{"compound": "GeHKSi", "space_group": "P3m1", "method": "HSE", "calculated band gap [eV]": 2.20}
{"compound": "Al₂Pd₅Y", "space_group": "I4/mmm", "method": "r²SCAN", "plasma energy in r2SCAN [eV]": 4.07, "resistivity at 300 K of a square wire 8 nm wide in r2SCAN [μΩ cm]": 21.9, "phonon-limited resistivity at 77 K by Ziman's formula in r2SCAN [μΩ cm]": 1.48, "rise of the phonon-limited resistivity with temperature at 300 K [% per K]": 0.37, "Drude lifetime of the electrons at 300 K in r2SCAN [fs]": 31.8, "ratio of the highest to the lowest resistivity by direction in r2SCAN": 1.68}
{"compound": "thallium pyrovanadate (Tl₄V₂O₇)", "space_group": "P3̄m1", "method": "r²SCAN", "density-of-states mass of the electrons [mₑ]": 3.74, "electron mass in the lightest direction [mₑ]": 1.32, "electron mass in the heaviest direction [mₑ]": 8.89, "electrons' distance to the next band at their edge [eV]": 0.00, "density-of-states mass of the holes [mₑ]": 0.71, "hole mass in the lightest direction [mₑ]": 0.56}
{"compound": "KH4ClF4", "space_group": "I-42m", "method": "r2SCAN+rVV10", "density [g/cm³]": 1.58, "energy above competing phases [meV/atom]": 49, "cohesive energy [eV/atom]": 3.28}
{"compound": "AlClSe", "space_group": "Pnma", "method": "r2SCAN+rVV10", "formation energy [eV per atom]": -1.38}
{"compound": "Al₆LaRh₄", "space_group": "P6̄m2", "method": "r²SCAN", "calculated band gap [eV]": 0.00}
{"compound": "CaTi3Sb4", "space_group": "Fmmm", "method": "GGA-PBEsol", "density [g/cm³]": 6.42, "states at Fermi level [per eV per atom]": 0.38}
{"compound": "Lu2OsCF2", "space_group": "Immm", "method": "r2SCAN+rVV10", "width of the clear window above the lowest plasmon [eV]": 0.00, "width of the hyperbolic range of photon energy [eV]": 1.38, "chroma C*": 5, "lightness L*": 67, "redness a*": -5, "yellowness b*": 0.00}
{"compound": "CdGeMgSe₄", "space_group": "Pnma", "method": "HISS", "calculated band gap by HISS [eV]": 2.41, "calculated excess of the least direct gap over the band gap by HISS [eV]": 0.06}
{"compound": "Cs₂F₆RbY", "space_group": "Fm3̄m", "method": "HSE06, of the electrons alone, at long wavelengths", "birefringence": 0.000, "refractive index": 1.430}
{"compound": "AuI₂Li", "space_group": "I4̄2m", "method": "r2SCAN+rVV10", "magnetic moment [μB per atom]": 0.00}
{"compound": "Zr2Co", "space_group": "I4/mcm", "measured": "formation enthalpy = -79.19 kJ/mol (298 K, direct synthesis calorimetry)", "method": "r²SCAN", "formation energy [eV per atom]": -0.17}
{"compound": "Cs₂F₆InNa", "space_group": "Fm3̄m", "method": "r²SCAN", "static dielectric constant": 6.5}
{"compound": "SrSeBr", "space_group": "P21/c", "method": "r2SCAN with independent particles and HSE06's gap", "spread of the onset of absorption between polarisations [eV]": 1.87}
{"compound": "cobalt diphosphide (CoP₂)", "space_group": "Pa3̄", "measured": "CoP2 (P21/c): band gap = 0.34 eV (powder, temperature dependence of resistivity)", "method": "r²SCAN", "calculated band gap [eV]": 0.00}
{"compound": "SbTl₃", "space_group": "Pm3̄m", "method": "r²SCAN", "density [g/cm³]": 10.05, "energy above competing phases [meV/atom]": 51, "cohesive energy [eV/atom]": 2.20, "states at Fermi level [per eV per atom]": 0.52}
{"compound": "Cl₄SrTl₂", "space_group": "I4/mmm", "method": "r²SCAN", "electronic permittivity": 3.71, "lowest optical vibration at Γ [cm⁻¹]": 39, "highest vibration at Γ, with the longitudinal shift [cm⁻¹]": 199}
{"compound": "MnSn₃Te₄", "space_group": "Pm3̄m", "method": "HSE", "calculated band gap [eV]": 0.00}
{"compound": "ClCrTe", "space_group": "P3m1", "method": "r2SCAN+rVV10", "density [g/cm³]": 4.81, "energy above competing phases [meV/atom]": 19, "cohesive energy [eV/atom]": 3.46}
{"compound": "CaIrSn₂", "space_group": "Cmcm", "method": "GGA-PBEsol", "product of λ and the phonons' mean square energy [meV²]": 68, "logarithmic mean energy of the phonons that couple [meV]": 12.4}
{"compound": "Ni3HgSnS2", "space_group": "R-3m", "method": "r²SCAN", "formation energy [eV per atom]": -0.36}
{"compound": "Cs2Se", "space_group": "Fdd2", "method": "r2SCAN+rVV10", "volume [Å³ per atom]": 46.0}
{"compound": "H₂PRb", "space_group": "P2₁/m", "method": "HSE", "magnetic moment [μB per atom]": 0.00}
{"compound": "NbSe₆Ta", "space_group": "P2₁/m", "method": "GGA-PBE", "magnetic moment [μB per atom]": 0.00}